Task: estimate the rev-vdW-DF2 result for SbGaSe2Te in Pm.
Answer: atomic volume 28.2 Å³ per atom

When CrSi2 (P6422) is measured, the volume is 12.02 Å³/atom (diffraction).
Task: estimate the PBEsol result for chromium disilicide in #70.
Answer: atomic volume 11.6 Å³ per atom

Task: estimate the PBEsol result for Na2LaYTeS3 in #6.
Answer: atomic volume 25.7 Å³ per atom

Q: What does PBEsol give for Ti6WO12 in R-3?
A: The atomic volume is 10.2 Å³ per atom.

Q: What does r2SCAN give for W3Mo3Al2 in Pmm2?
A: The atomic volume is 15.2 Å³ per atom.

Task: estimate the r2SCAN result for MoRu2Ni2 in #107.
Answer: atomic volume 12.7 Å³ per atom

Measurements on KHO (P21/c) find a volume of 14.04 Å³/atom (diffraction).
Q: What does PBEsol give for KHO in #14?
A: The atomic volume is 13.2 Å³ per atom.

Q: What does PET-OMat-S (machine-learned potential) give for Ba3Mg4Zn2Sb6 in #157?
A: The atomic volume is 32.1 Å³ per atom.

Q: What does PBEsol give for Co5IrCu2Al6 in #6?
A: The atomic volume is 12.6 Å³ per atom.

In experiments on InS (Pnnm), the volume is 23.29 Å³/atom (diffraction).
Q: What does rev-vdW-DF2 give for indium monosulfide in #166?
A: The atomic volume is 26.8 Å³ per atom.

Task: estimate the PBEsol result for SiSn in #186.
Answer: atomic volume 26.9 Å³ per atom

Q: What does MACE-MPA-0 (machine-learned potential) give for Ta3NbCo12 in #229?
A: The atomic volume is 12.2 Å³ per atom.

Task: estimate the SevenNet-0 (machine-learned potential) result for NaAlSnPbO6 in #146.
Answer: atomic volume 12.3 Å³ per atom

Q: What does r2SCAN give for KHgSe in C2/m?
A: The atomic volume is 31.0 Å³ per atom.

When Mg2GeO4 (Fd-3m) is measured, the volume is 10.01 Å³/atom (diffraction).
Q: What does PBEsol give for spinel magnesium orthogermanate?
A: The atomic volume is 10.1 Å³ per atom.

Task: estimate the r2SCAN result for zirconium diselenide in #29.
Answer: atomic volume 23.4 Å³ per atom